At the r2SCAN+rVV10 level, infinite-layer CaFeO2 [P4/mmm] (cell parameters taken from CaCuO2) shows a theoretical energy band gap of 0.00 eV.

At the HSE06 level, Hg5S2SeTe2 [R3m] shows a theoretical energy band gap of 0.00 eV.

According to DSH+SOC, Ga4AlAs3N2 [C2] has a theoretical energy band gap of 1.29 eV.

At the PBEsol+DMFT level, CuGeF6 [P-1] (-1.5% biaxial strain in the (001) plane) shows a theoretical energy band gap of 6.45 eV.

At the vdW-DF-C09 level, MgHfIrAl [F-43m] shows a theoretical energy band gap of 0.99 eV.

According to r2SCAN+D3(BJ), RuW3O8 [Immm] has a theoretical energy band gap of 0.00 eV.

According to HISS, TiWTaC3 [P3m1] has a theoretical energy band gap of 0.00 eV.

According to DD-RSH-CAM, cubic perovskite AgZnF3 (cell parameters taken from KZnF3) has a theoretical energy band gap of 7.09 eV.

According to optB88-vdW, Lu2ScInO [P4/mmm] (on the lattice of Y2ScInO) has a theoretical energy band gap of 0.00 eV.

According to PBEsol, Ga2AlSb3 [I-4m2] (+2.4% uniaxial strain along [100]) has a theoretical energy band gap of 0.22 eV.

According to PBEsol, YZrCu [P4/nmm] has a theoretical energy band gap of 0.00 eV.

According to HSE06, ThNF [R-3m] (+1.5% isotropic strain within the (0001) plane) has a theoretical energy band gap of 3.29 eV. In experiments on unstrained ThNF (R-3m), the band gap is 3.0 eV (approximate experimental value).

According to HSE12, TiSe [Pnma] has a theoretical energy band gap of 0.00 eV.

According to HSE06, NbCr3 [Immm] (cell parameters taken from VCr3) has a theoretical energy band gap of 0.00 eV.

At the HSE06 level, LiN3 [R-3m] shows a theoretical energy band gap of 5.13 eV.

According to PBEsol, ordered Al0.75In0.25Se [Pm-3m] has a theoretical energy band gap of 0.00 eV.